DFT results

Within DFT (r2SCAN), Y2NiRh (space group Fm-3m) is found to have a net moment of 0.00 μB per atom.

Within r2SCAN+rVV10, 1T-NiTe2 (space group P-3m1) is found to have a centre of the filled Ni d states of -2.60 eV.

Within DFT (r2SCAN), Fe3InSnS2 (space group R-3m) is found to have a density of 6.51 g/cm³, an energy above competing phases of 126 meV/atom, a cohesive energy of 3.89 eV/atom and a states at Fermi level of 0.34 per eV per atom.

Within hybrid DFT (HSE06), NaLaYb2O4 (space group I4/mmm) is found to have a calculated least direct gap of 1.24 eV.

In the lab, HoPtSn (P-62m) shows a volume of 21.00 Å³/atom (diffraction). Within DFT (r2SCAN), HoPtSn (space group P-62m) is found to have a volume of 21.4 Å³ per atom.

Within DFT-PBE, TbCr2Si2 (space group I4/mmm) (remark: 4f moments left out) is found to have a largest atomic moment of 1.97 μB, a magnetisation of 0.00 T, a size of the spin polarisation at Fermi level of 0.0 % and a lead of parallel spins over the best other order of -160 meV per magnetic atom.

AlVO4 (space group I-4) was studied in DFT (r2SCAN), where its density equals 1.92 g/cm³, its energy above competing phases equals 39 meV/atom and its cohesive energy equals 6.08 eV/atom.

Within r2SCAN+rVV10, ZrHfSe2S2 (space group P3m1) is found to have a density of 5.67 g/cm³, an energy above competing phases of 11 meV/atom and a cohesive energy of 5.71 eV/atom.

CeCr2Si2N (space group P4/mmm) was studied in DFT-PBE, where its largest atomic moment equals 0.88 μB, its magnetisation equals 0.00 T, its size of the spin polarisation at Fermi level equals 0.0 % and its lead of parallel spins over the best other order equals -33 meV per magnetic atom.

Within r2SCAN+rVV10, V2Rb2O5 (space group C2/m) is found to have a net moment of 0.00 μB per atom.

When Li3PO4 (Pnma) is measured, the optical gap is 8.16 eV (single crystal, 293 K, optical absorption edge at K = 100 cm-1). Within DFT (r2SCAN), Li3PO4 (space group P63mc) is found to have a calculated band gap of 6.38 eV.

Within DFT (r2SCAN), K3MoF6 (space group Fm-3m) (remark: the magnetic order is undecided) is found to have a largest atomic moment of 1.69 μB, a magnetisation of 0.00 T and a lead of parallel spins over the best other order of 0.0 meV per magnetic atom.

Zn2CaBa (space group Pmc21) was studied in DFT (r2SCAN), where its energy of formation equals -0.19 eV per atom.

As measured, V2O5 (Pmmn) has a smallest direct gap of 2.3 eV (powder, diffuse reflectance). Within DFT (r2SCAN), V2O5 (space group Fdd2) is found to have a calculated least direct gap of 3.21 eV.

Within DFT (r2SCAN), AlB3O6 (space group P1) is found to have a calculated band gap of 7.11 eV.

Within DFT (r2SCAN), FeWTaB2 (space group Cmmm) is found to have a volume of 10.8 Å³ per atom.

Within r2SCAN+rVV10, LiWOF2 (space group P1) is found to have a volume of 10.8 Å³ per atom.

Within DFT (r2SCAN), CrCo3AgSe5 (space group R3m) is found to have a largest atomic moment of 2.96 μB, a magnetisation of 0.00 T, a size of the spin polarisation at Fermi level of 0.0 % and a lead of parallel spins over the best other order of -108.9 meV per magnetic atom.

U2Ca2Na13P3 (space group R-3m) (compare: mixture) was studied in RPBE, where its volume in RPBE equals 36.13 Å³ per atom, its formation energy in RPBE equals -0.320 eV per atom and its largest moment on an atom in RPBE equals 1.87 μB.

K2Se3 (space group P21212) (start: r²SCAN) was studied in GW (G0W0 from r2SCAN), where its calculated band gap equals 2.54 eV.

AlNiNa2O4 (space group P-1) was studied in r2SCAN+U, where its volume equals 9.6 Å³ per atom.

Al3P3N8 (space group R-3m) was studied in DFT-PBE, where its net moment equals 0.00 μB per atom.

Rb2Ba4Si2O9 (space group C2/m) was studied in DFT (r2SCAN), where its density equals 5.19 g/cm³ and its cohesive energy equals 5.49 eV/atom.

AcAl2Ge2 (space group I4/mmm) was studied in DFT (r2SCAN), where its bulk modulus equals 66 GPa.